L21 Co2VGa by r2SCAN => volume 12 Å³ per atom [experimental value: volume = 12.08 Å³/atom (diffraction)]
AlB2-type ScB2 (space group P6/mmm) by r2SCAN+rVV10 => volume 10 Å³ per atom [experimental value: volume = 10.08 Å³/atom (diffraction)]
orthorhombic Ba3Er2P4S16 (space group Pbcn) by HSE06+D3 => volume 24 Å³ per atom [experimental value: volume = 24.56 Å³/atom (293 K, diffraction)]
hexagonal Cr2GaC (space group P63/mmc) by HSE06+D3 => volume 12 Å³ per atom
tetragonal KAg2PS4 (space group I-42m) by r2SCANh => volume 23 Å³ per atom [experimental value: volume = 22.56 Å³/atom (diffraction)]
orthorhombic Mo2BC (space group Cmcm) by vdW-DF2 => volume 11 Å³ per atom
K3SbS4 (space group Cmc21) by r2SCAN+rVV10 => volume 28 Å³ per atom [experimental value: volume = 29.12 Å³/atom (diffraction)]
half-Heusler ZrCoSb (space group F-43m) by HSE06 => volume 18 Å³ per atom
tetragonal Hf3Si2 (space group P4/mbm) by rev-vdW-DF2 => volume 18 Å³ per atom
ilmenite NiTiO3 (space group R-3) by PBE0 => volume 10 Å³ per atom [experimental value: volume = 10.08 Å³/atom (diffraction)]
double perovskite Ba2CoWO6 by r2SCAN+D3 => volume 13 Å³ per atom [experimental value: volume = 13.33 Å³/atom (diffraction)]
cubic MnGa4 (space group Im-3m) by AM05 => volume 17 Å³ per atom
cubic Laves phase LaPt2 by LAK => volume 21 Å³ per atom [experimental value: volume = 19.58 Å³/atom (diffraction)]
fluorite CdF2 (space group Fm-3m) by revPBE => volume 14 Å³ per atom [experimental value: volume = 13.03 Å³/atom (diffraction)]
monoclinic WCl4 (space group C2/m) by rVV10 => volume 23 Å³ per atom
cubic ZrB12 (space group Fm-3m) by SCAN => volume 8 Å³ per atom [experimental value: volume = 7.82 Å³/atom (293 K, diffraction)]